## Nb6Co16Ge7 in Fm-3m
r2SCAN results
volume: 12.7 Å³/atom

## K2MoO4 in C2/m
r2SCAN results
volume: 18.1 Å³/atom
measured: volume = 18.21 Å³/atom (diffraction)

## InMo6Se4S4 in P1
r²SCAN+rVV10 results
volume: 19.7 Å³/atom

## GdNiO2 in P21/m
r2SCAN results
volume: 15.6 Å³/atom

## Sc2Pt4Al3 in Cmce
r2SCAN results
volume: 16.5 Å³/atom

## CaAg2Se2 in P-3m1
rev-vdW-DF2 results
volume: 22.9 Å³/atom

## Rb3SmF6 in P21/c
r2SCAN results
volume: 21.4 Å³/atom

## Cu3Al20S32 in P-43m, spin polarization neglected
r2SCAN results
volume: 17.9 Å³/atom